compound, symmetry, system, theory, result, experiment
K4W2OCl10, I4/mmm, -, r2SCAN+U+rVV10, atomic volume 25.7 Å3/atom, volume = 26.40 Å³/atom (diffraction)
Heusler Co2TiSn, Fm-3m, -, PBEsol, bulk modulus B0 187 GPa, -
orthorhombic Co3Si, Cmcm, -, r2SCAN, atomic volume 10.5 Å3/atom, -
CrSi2, I4/mmm, "(101) surface, no spin", r2SCAN, surface energy 2.47 J m-2, -
tetragonal ordered Hg0.75Zn0.25Te(1 1 0) surface, I-42m, -, r2SCAN+rVV10, surface energy 0.30 J m-2, -
hexagonal MnS, P63/mmc, transition: Néel, "HSE06 fit to orders, Monte Carlo", antiferromagnetic ordering temperature T_N by HSE06 total-energy mapping 484 K, "MnS (α, Fm-3m): Néel temperature = 160 K (approximate)"
NaSrVO4, Cmcm, -, r2SCAN, modulus of rigidity 24 GPa; E-modulus 63 GPa, -
cubic Pd9Pt6Cu17, Fm-3m, -, r2SCAN, formation energy -0.14 eV per atom, -
rhombohedral ZnRh2SiS6, R-3m, -, r2SCAN+rVV10, "theoretical smallest direct band-gap energy Eg,dir 1.55 eV", -
AgSbTe3, C2, -, r2SCAN+rVV10, theoretical density 6.75 g/cm^3; formation energy ΔEcp relative to the most competing phases 25 meV/atom; E_coh 2.76 eV per atom, -
TiTcO4, I41md, (100) surface, r2SCAN, surface energy 0.98 J m-2, -
La2Sc3Ni5, P4/nmm, -, r2SCAN, atomic volume 18.8 Å3/atom, -
monoclinic NiTi2NbN5, C2/m, -, r2SCAN, atomic volume 9.6 Å3/atom, -
triclinic Sc2SbS5, P-1, -, r2SCAN+rVV10, theoretical density 3.43 g/cm^3; formation energy ΔEcp relative to the most competing phases 97 meV/atom; E_coh 4.71 eV per atom, -
ZrSi2N4, Cc, -, r2SCAN, theoretical density 4.01 g/cm^3; formation energy ΔEcp relative to the most competing phases 129 meV/atom; E_coh 6.21 eV per atom, -
CuAsTe, Pnma, (201) surface, r2SCAN, E_vac − EF 4.72 eV, -